{"formula": "Al2B6Fe", "sg": "R-3m", "xc": "r²SCAN", "net magnetization [μ_B/atom]": 0.26}
{"formula": "Mo2SeTe3", "case": "isolated sheet", "xc": "r²SCAN", "remark": "doubtful", "electron affinity χ [eV]": 3.93}
{"formula": "SnSe", "case": "sheet, +2.4% biaxial strain in its plane", "xc": "LDA", "minimum optical phonon frequency ω_min at the Γ point (imaginary modes negative) [cm-1]": 45.37}
{"formula": "Bi4S3Te3", "sg": "R3m", "xc": "optB86b-vdW", "cell volume per atom [Å³/atom]": 30.0}
{"formula": "HfZrS3Se", "sg": "P3m1", "xc": "MACE-MPA-0+D3(BJ) (machine-learned potential)", "cell volume per atom [Å³/atom]": 22.4}
{"formula": "BiO3Ru", "sg": "R3c", "case": "uniaxial [0001] strain of +1.5%", "xc": "r2SCAN+rVV10", "computed E_gap [eV]": 0.00}
{"formula": "RuNiAl4", "sg": "R-3m", "case": "+1% biaxial strain in the (10-10) plane", "xc": "PET-OMat-S (machine-learned potential)", "strain-induced change in total energy [meV atom⁻¹]": 1.620, "average in-plane stress (tensile positive) [GPa]": 1.567}
{"formula": "Hf2ZrSe4Te2", "sg": "C2/m", "case": "+4.5% biaxial strain in the (100) plane", "xc": "r²SCAN", "computed minimum direct band gap [eV]": 0.496}
{"formula": "AuCu5Sn6", "sg": "P-3m1", "xc": "r²SCAN", "enthalpy of formation [eV per atom]": -0.02}
{"formula": "CdSe2Zn", "sg": "P-3m1", "xc": "LDA", "effective mass of electrons [m_e]": 0.10}
{"formula": "CCrInSc", "sg": "P-6m2", "xc": "PBEsol", "N(E) within ~0.2 eV of EF [states/eV per atom]": 0.777, "DOS spin polarization near EF [%]": 38.13, "max. atomic spin moment ms [μ_B]": 1.349}
{"formula": "HfZr2CN2", "sg": "Immm", "xc": "PET-OMat-S (machine-learned potential)", "cell volume per atom [Å³/atom]": 12.3}
{"formula": "GeO8Si3", "sg": "P3", "case": "(0001) plane strained biaxially by +2.4%, remaining dimensions unchanged", "xc": "AM05", "computed minimum direct band gap [eV]": 4.495}
{"formula": "Cd3Hg2Te5", "sg": "R3m", "case": "at 0.5 GPa", "xc": "Stillinger-Weber (force field)", "cell volume per atom [Å³/atom]": 33.5}
{"formula": "α-Cl2Mg", "case": "+2.4% (0001) biaxial strain", "xc": "MACE-MPA-0+D3(BJ) (machine-learned potential)", "remark": "without LO-TO splitting", "top zone-centre optical mode [cm-1]": 306}
{"formula": "GeO5V2", "sg": "Cmc21", "xc": "PBE+U", "enthalpy of formation [eV per atom]": -2.26}
{"formula": "MoSe2Te2W", "sg": "P-6m2", "case": "-1.5% (0001) biaxial strain", "xc": "PBE+D3(BJ)", "remark": "doubtful", "εs": 17.8}
{"formula": "In4PSb3", "sg": "Amm2", "xc": "PET-OMat-S (machine-learned potential)", "enthalpy of formation [eV per atom]": -0.11}
{"formula": "Br2KTl", "sg": "P-3m1", "xc": "PET-MAD-S 1.6 (machine-learned potential)", "minimum optical phonon frequency ω_min at the Γ point (imaginary modes negative) [cm-1]": 36.84}
{"formula": "AlAsIn2P2", "sg": "P3m1", "xc": "PBE", "lattice parameter a [Å]": 4.151, "c [Å]": 10.22, "crystallographic density Dx [g cm⁻³]": 4.284, "average distance from each atom to its closest neighbor [Å]": 2.519}
{"formula": "Mo2TaW", "sg": "P2/m", "xc": "PBE", "incompressibility [GPa]": 255}
{"formula": "B1 BrCs", "case": "-1.5% (001) biaxial strain", "measured": "unstrained BrCs (Pm-3m): highest zone-centre phonon = 76.39 cm⁻¹ (measured phonon dispersion)", "xc": "PBEsol+D3(BJ)", "remark": "without LO-TO splitting", "top zone-centre optical mode [cm-1]": 100}
{"formula": "GeSe6Sn2", "case": "isolated sheet, strained +6% along both in-plane axes", "xc": "PBEsol", "E_vac − E_VBM [eV]": 6.34}
{"formula": "AlNbO6Sr2", "sg": "P4/mmm", "xc": "PBEsol", "remark": "doubtful", "hole effective mass (harmonic mean over directions) [m_e]": 1.215}
{"formula": "anatase TiO2", "sg": "I41/amd", "case": "+1.5% shear strain between [110] and [001]", "measured": "unstrained TiO2 (anatase, I41/amd): smallest direct gap = 3.98 eV (experiment quoted from earlier work)", "xc": "PBEsol", "computed minimum direct band gap [eV]": 2.415}
{"formula": "Al11Cd", "sg": "Amm2", "xc": "PBE+D3", "computed E_gap [eV]": 0.00}
{"formula": "Cl6NiRu", "case": "isolated sheet", "xc": "PBEsol", "electron affinity χ [eV]": 5.84}
{"formula": "AgMo", "sg": "Cmmm", "xc": "PBEsol", "N(E) within ~0.2 eV of EF [states/eV per atom]": 0.719, "avg. Fermi velocity vF [10⁵ m/s]": 5.440}
{"formula": "B2GaSb3", "sg": "Cc", "xc": "SevenNet-l3i5+D3(BJ) (machine-learned potential)", "enthalpy of formation [eV per atom]": 0.30}
{"formula": "PtSTe", "sg": "Cm", "xc": "r²SCAN", "N(E) within ~0.4 eV of EF [states/eV per atom]": 0.252}
{"formula": "zircon (O4SiZr)", "case": "-1.5% (001) biaxial strain", "measured": "unstrained O4SiZr (I41/amd): volume = 10.88 Å³/atom (diffraction)", "xc": "PBEsol", "cell volume per atom [Å³/atom]": 10.7}
{"formula": "B3NP2", "sg": "Imm2", "xc": "LDA", "hole effective mass (harmonic mean over directions) [m_e]": 0.295}